Computed values

Hg1 Na3 (Fm3̄m) | DFT (LDA) (remark: without LO-TO splitting) | top zone-centre optical mode 185 cm⁻¹
B1 Co1 Ni1 (Fmmm), -3.6% biaxial strain in the (100) plane | revTPSS | mean atomic volume 8.1 A^3/atom
α-cristobalite silicon(IV) oxide (P4₁2₁2) | non-SCC DFTB (tight binding) | VRH shear modulus G 43.00 GPa | E_Hill 67.86 GPa | structural energy difference relative to the P3221 form 1.77 meV per atom | Voigt-Reuss-Hill Poisson ratio ν_VRH -0.211 | polycrystalline longitudinal elastic wave velocity vl 5.456 km s⁻¹ | transverse acoustic velocity vT in polycrystalline form 4.181 km s⁻¹; vs measured: shear modulus 39.1 GPa (α-cristobalite, 298 K, isotropic average), Young's modulus 65 GPa (low cristobalite, 296 K), Poisson's ratio -0.164 (single crystal, Brillouin scattering); SiO2 (amorphous): transverse speed of sound 3764 m/s (293 K, fused silica); SiO2 (amorphous, fused quartz): longitudinal speed of sound 5968 m/s
Ge1 Se1 Sn1 Te1, two-dimensional crystal, +0.8% uniaxial strain in its plane, at right angles to a shortest lattice vector | rSCAN | computed minimum direct energy gap 0.888 eV
Ba5 Ge3 H1 (I4/mcm) | PET-OMAD-S (machine-learned potential) | formation energy from the elements -0.53 eV/atom
N3 Sc2 Y1 (P2₁/m) | DFT (r2SCAN) | computed energy gap 0.43 eV
I1 Si2 Y3 (P3̄m1) | DFT-PBEsol | length of lattice vector a 4.136 angstrom | lattice constant c 10.61 angstrom | mass per unit volume 4.752 g/cc | average nearest-neighbor distance 2.878 angstrom
Al4 P3 Sb1 (Amm2) | DFT-PBE | mh* (harmonic average over directions) 0.265 m_e
Co1 Ni3 Si8 (Cmmm), -1.5% uniaxial strain along [001] | vdW-DF | DOS near EF (about ±0.4 eV) 0.216 states/eV per atom
Al7 In1 N8 (P3m1) | HSE06@PBE | computed energy gap 2.60 eV
Pd3 Rb2 Te4 (Fddd), +3% uniaxial strain along [100] | MACE-MPA-0 (machine-learned potential) | elastic strain energy 1.447 meV per atom | uniaxial stress (tension positive) 0.507 GPa
H2ZnO2, sheet, +0.5% biaxial strain in its plane | DFT (r2SCAN) | IP 4.12 eV